Task: estimate the BLYP result for HfNbO4 (P-4m2).
Answer: average DOS within approximately ±0.2 eV of the Fermi level 0.686 states/eV per atom

Q: What does PBE give for GeZrTiO6 (P3m1, trigonal)?
A: The cell volume per atom is 10 A^3/atom.

Task: estimate the SCAN result for AlGaNAs (P3m1, trigonal) (cell parameters taken from GaAlNP).
Answer: computed band gap 0.0 eV

Task: estimate the PBEsol result for Mg2ScGa3O8 (R-3m).
Answer: calculated density 4.722 g/cm³, mean NN distance 1.994 Å, lattice parameter a 5.964 Å, lattice parameter c 14.75 Å and average Sc-site bond length (6 nearest neighbors) 2.086 Å

Task: estimate the rev-vdW-DF2 result for WTaS3Te (P3m1, trigonal).
Answer: cell volume per atom 20 A^3/atom

Task: estimate the PBEsol result for ordered Hf0.25Zr0.75O2 (P-4m2, tetragonal) (+0.75% biaxial strain parallel to (001)).
Answer: ΔE vs. the undeformed cell 2.082 meV atom⁻¹ and avg. in-plane stress (+ = tension) 4.243 GPa

Task: estimate the r2SCAN result for Cr2Nb2CN (P4mm, tetragonal).
Answer: lattice parameter a 3.046 Å, lattice parameter c 7.298 Å, calculated density 7.743 g/cm³, mean NN distance 2.070 Å, minimum first-shell distance around C 2.038 Å and longest C bond length in the first coordination shell 2.283 Å

Task: estimate the PBE result for Zr2HfBa3O9 (Cmmm, orthorhombic) (+3% equibiaxial strain in (001), other strain components zero).
Answer: average electron effective mass 0.50 m0

Task: estimate the PET-OMat-S+D3(BJ) (machine-learned potential) result for ordered AlAs0.5Sb0.5 (P3m1, trigonal).
Answer: min. optical phonon freq. at Γ (imag. as negative) 34.48 cm-1

Q: What does PBE give for La2AlLuO6 (Pm) (+0.8% biaxial strain in the (001) plane) (remark: doubtful)?
A: The hole conductivity effective mass (directional harmonic mean) is 3.140 m0.

Task: estimate the optB88-vdW result for Pb4Pt (Ccce, orthorhombic) (cell parameters taken from PtSn4).
Answer: average DOS within approximately ±0.2 eV of the Fermi level 0.349 states/eV per atom

Q: What does r2SCAN give for Ti3SiO8 (C2/m) (on the lattice of Ge3SiO8)?
A: The computed band gap is 1.9 eV.

Q: What does LAK give for NbV3C3Si (Immm, orthorhombic)?
A: The average DOS within approximately ±0.2 eV of the Fermi level is 0.655 states/eV per atom.

Q: What does PET-OMAD-S (machine-learned potential) give for ZrSrSe3 (P63/mmc, hexagonal)?
A: The elastic tensor component C11 is 66.77 GPa, the elastic tensor component C12 is 44.09 GPa, the elastic tensor component C13 is 19.43 GPa, the elastic tensor component C33 is 77.00 GPa and the elastic tensor component C44 is -28.97 GPa.

Task: estimate the PBE result for HfNbCSi (R3m).
Answer: calculated density 8.661 g/cm³, mean NN distance 2.357 Å, lattice parameter a 3.223 Å, lattice parameter c 19.92 Å and average Hf-site bond length (3 nearest neighbors) 2.250 Å

Task: estimate the PBE result for hieratite (K2SiF6) (remark: doubtful).
Answer: hole conductivity effective mass (directional harmonic mean) 6.406 m0

Task: estimate the PBE result for Ni5PdPt3Fe3 (Pm, monoclinic) (+0.5% [100] uniaxial strain).
Answer: cell volume per atom 13 A^3/atom

Task: estimate the PBEsol result for Co3NiTi2 (Amm2) (on the lattice of Co3NiIn2).
Answer: magnetic moment 0.3 μB per atom

Q: What does r2SCAN give for B3N2As (Imm2, orthorhombic)?
A: The computed direct gap Eg,dir is 0.259 eV.

Task: estimate the LDA result for TaMnO2Se2 (Cmmm, orthorhombic).
Answer: magnetic moment 0.0 μB per atom

Q: What does PBE+U give for Na2BaV4O12 (P4/mmm)?
A: The cell volume per atom is 20 A^3/atom.

Task: estimate the PBE+D3(BJ) result for Mo2SeTe3 (P3m1) (-1.5% biaxial strain in the (0001) plane).
Answer: lattice parameter a 3.388 Å, lattice parameter c 13.54 Å, calculated density 8.066 g/cm³, mean NN distance 2.648 Å, minimum first-shell distance around Te 2.698 Å and longest Te bond length in the first coordination shell 2.710 Å

Q: What does LDA give for Mn2PtPd3Ni6 (Pmm2)?
A: The magnetic moment is 1.0 μB per atom.

In experiments on BN (hexagonal layered, P63/mmc), the smallest direct gap is 6.36 eV (film, 300 K, photocurrent excitation spectroscopy).
Task: estimate the GFN1-xTB (tight binding) result for BN (P-6m2) (+1% biaxial strain in the (0001) plane).
Answer: computed direct gap Eg,dir 3.893 eV